Computed values

Compound & Space group & System & lab value & Theory & Result \\
\hline
Cd$_{4}$TeS$_{3}$ & No. 215 & - & - & HSE06 hybrid DFT & theoretical minimum direct energy gap 1.61 eV; theoretical band gap with SOC 1.47 eV \\
Hf$_{3}$ZrO$_{8}$ & No. 3 & - & - & HSE06 hybrid DFT & theoretical minimum direct energy gap 6.25 eV; theoretical band gap with SOC 6.22 eV \\
NaSnSe$_{2}$ & No. 2 & spin polarisation off & - & r2SCAN meta-GGA & theoretical minimum direct energy gap 1.55 eV \\
AgHf2(PO4)3 & R-3c & - & - & HSE06 hybrid DFT & theoretical minimum direct energy gap 5.77 eV; theoretical band gap with SOC 5.70 eV \\
Ca$_{2}$SnO$_{4}$ & No. 55 & - & band gap = 5.05 eV & HSE06 hybrid DFT & theoretical minimum direct energy gap 4.57 eV; theoretical band gap with SOC 4.50 eV \\
Y$_{4}$Ti$_{3}$SnO$_{14}$ & No. 166 & - & - & HSE06 hybrid DFT & theoretical minimum direct energy gap 4.79 eV; theoretical band gap with SOC 4.76 eV \\
chalcopyrite CdSiAs$_{2}$ & - & - & band gap = 1.55 eV (chalcopyrite, at Γ), band gap = 1.55 eV & HSE06 hybrid DFT & theoretical minimum direct energy gap 1.43 eV; theoretical band gap with SOC 1.39 eV \\
La$_{3}$BiO$_{6}$ & No. 206 & - & - & HSE06 hybrid DFT & theoretical minimum direct energy gap 3.65 eV \\